With optB88-vdW, we obtain for monoclinic CoRh$_{3}$As$_{4}$ [Pm] a density of states N(E) averaged over approximately E$_{F}$ ± 0.4 eV of 0.566 states/eV per atom and a mixing enthalpy with respect to Pnma RhAs and Pnma CoAs of 18.97 meV/atom. Calculations on Al (under +2.25% shear between [001] and [110]) with r²SCAN yield a dimensionless electron–phonon coupling λ$_{el}$-ph of 0.380 and an electronic mean free path at T = 300 K of 26.77 nm. Measurements on unstrained Al (Fm-3m) find an electron–phonon coupling constant of 0.4. Calculations on In2S2Se [Cc] with r²SCAN yield an avg. NN distance r$_{NN}$ of 2.466 Å, a lattice parameter along the a axis of 12.07 Å, a b-axis lattice constant of 7.090 Å, a lattice parameter c of 7.732 Å, an interaxial angle β in the conventional cell of 121.5 deg and a ⟨d⟩ from the In site to its 4 NNs of 2.532 Å. Calculations on rhombohedral SrBaAsCl [R3m] with GGA-PBEsol yield an incompressibility of 30 GPa. Calculations on tetragonal ordered HgS$_{0.5}$Te$_{0.5}$ [I$\bar{4}$2d] with Stillinger-Weber (force field) yield an atomic volume of 29 A^3/atom. With LDA, we obtain for MgZr3 [I4/mmm] (+1.5% biaxial strain in the (001) plane) an atomic volume of 21 A^3/atom. With r²SCAN, we obtain for trigonal In$_{2}$PBi [P3m1] an atomic volume of 32 A^3/atom. Calculations on cubic La$_{2}$ZnSi [Fm$\bar{3}$m] with r2SCAN+D3(BJ) yield a heat of formation of -0.5 eV atom⁻¹. With HSE06+BSE, we obtain for orthorhombic ordered Ge$_{0.5}$Si$_{0.5}$O$_{2}$ [Cmmm] (P = 9 GPa) a 589 nm refractive index with excitonic contributions included of 1.908. With GGA-PBEsol, we obtain for Al3BN2P2 [P-4m2] (+1.6% biaxial strain in the (001) plane) a strain energy E$_{s}$ of 4.342 meV/atom and a mean in-plane normal stress in the tension-positive convention of 3.329 GPa. Calculations on tetragonal BaCu$_{2}$GaS$_{4}$ [I$\bar{4}$2m] with PET-OMAD-S (machine-learned potential) (remark: without LO-TO splitting) yield a highest phonon wavenumber at q = 0 (without LO–TO splitting) of 363 cm-1. Calculations on orthorhombic VGa [Cmcm] ((001) biaxial strain, ε = -1.5%) with r²SCAN yield a d$_{max}$ from V to its first coordination shell of 2.890 Å and a (001) out-of-plane strain of 1.504 %. Calculations on monoclinic MgZn$_{5}$S$_{2}$Se$_{2}$Te$_{2}$ [C2] with r²SCAN yield a CBM effective mass of 0.16 mₑ. Calculations on orthorhombic In$_{3}$SbTe$_{2}$ [Immm] with GGA-PBEsol yield a density of states N(E) averaged over approximately E$_{F}$ ± 0.2 eV of 0.290 states/eV per atom. With r2SCAN+SOC, we obtain for monoclinic Zr$_{2}$P$_{2}$O [C2/m] ((100) biaxial strain, ε = -3%) an atomic volume of 18 A^3/atom. Calculations on monoclinic K$_{2}$LaYO$_{4}$ [P2/m] (under +2.25% shear between [010] and [001]) with GGA-PBEsol yield a static dielectric constant of 17. With SevenNet-0 (machine-learned potential), we obtain for orthorhombic Ba$_{2}$AlSi [Amm2] a heat of formation of -0.4 eV atom⁻¹. With HSE, we obtain for orthorhombic ordered CdSe$_{0.75}$S$_{0.25}$ [Amm2] (remark: doubtful: it includes the strain energy of another functional's geometry) a mixing enthalpy with respect to P42/mnm CdS and P42/mnm CdSe of 4.754 meV/atom. With GAM, we obtain for tetragonal La$_{2}$Zn$_{2}$PSbO$_{2}$ [P4mm] (+3% [100] uniaxial strain) an atomic volume of 21 A^3/atom. With HSE06+D3, we obtain for 3R-WS2 [R3m] (+4.5% shear strain between [11-20] and [0001]) a computed direct gap E$_{g}$,dir of 2.418 eV, a strain energy E$_{s}$ of 0.714 meV/atom and a shear stress of 0.459 GPa. Measurements on unstrained WS2 (3R, R3m) find a smallest direct gap of 2.06 eV (77 K, A exciton transition energy, exciton binding not added). With GGA-PBEsol, we obtain for monoclinic Ga$_{2}$BAlN$_{3}$P [Pm] a minimum optical phonon frequency ω$_{min}$ at the Γ point (imaginary modes negative) of 143.9 cm-1. With r2SCANh, we obtain for rhombohedral TlBiS$_{2}$ [R$\bar{3}$m] an atomic volume of 27 A^3/atom. Experiment gives TlBiS2 (R-3m) a volume of 26.59 Å³/atom (295 K, diffraction). Calculations on tetragonal Pd$_{5}$ZnSe [P4/mmm] with vdW-DF3-opt1 (remark: doubtful: it includes the strain energy of another functional's geometry) yield a heat of formation of -0.3 eV atom⁻¹. Calculations on tetragonal Li$_{2}$HgS$_{2}$ [I4/mmm] with r²SCAN yield a CBM effective mass of 0.40 mₑ. With GGA-PBEsol, we obtain for tetragonal CaIr$_{2}$SiGe [I4mm] a minimum optical phonon frequency ω$_{min}$ at the Γ point (imaginary modes negative) of 124.0 cm-1. Calculations on monoclinic Y$_{2}$ZrScSn$_{4}$ [Cm] with PET-MAD-S 1.6 (machine-learned potential) yield an incompressibility of 76 GPa. Calculations on wurtz-stannite Ag$_{2}$CdSiS$_{4}$ with PET-OMAD-S (machine-learned potential) (remark: without LO-TO splitting) yield a highest phonon wavenumber at q = 0 (without LO–TO splitting) of 512 cm-1. Calculations on Cu2GeS2Se [Imm2] (+1% biaxial strain in the (001) plane) with MACE-MPA-0 (machine-learned potential) yield a strain energy E$_{s}$ of 0.886 meV/atom and a mean in-plane normal stress in the tension-positive convention of 0.711 GPa. With HSEsol, we obtain for hexagonal ScPd$_{2}$Ga [P6$_{3}$/mmc] a computed electronic band gap of 0.0 eV. With GGA-PBEsol, we obtain for cubic ordered Hf$_{0.75}$Ti$_{0.25}$O$_{2}$ [P$\bar{4}$3m] a computed direct gap E$_{g}$,dir of 3.514 eV. With PBEsol+U, we obtain for monoclinic CuBSSe [Cc] a minimum optical phonon frequency ω$_{min}$ at the Γ point (imaginary modes negative) of 84.47 cm-1, a direction-averaged optical dielectric constant of 8.038 and a polarization-averaged long-wavelength refractive index of 2.835. Calculations on tetragonal CuO [P4$_{2}$/mmc] (at the lattice parameters of AgO) with MS-B86bl yield a density of states N(E) averaged over approximately E$_{F}$ ± 0.2 eV of 0.619 states/eV per atom and an average Fermi velocity of 2.779 10⁵ m/s.